First-principles data

| compound | symmetry | system | functional | heat of formation [eV per atom] | experiment |
|---|---|---|---|---|---|
| VBN2 | R3m | - | r²SCAN | -0.9 | - |
| quartz-type BPO4 | P3121 | - | r²SCAN | -2.5 | - |
| In2Se3 | R3m | spin polarization neglected | r2SCAN+rVV10 | -0.7 | In2Se3 (R3m): formation enthalpy = -275.8 kJ/mol (recommended value from an assessment of experiments) |
| Cr2P | Pnma | - | PBEsol | -0.4 | - |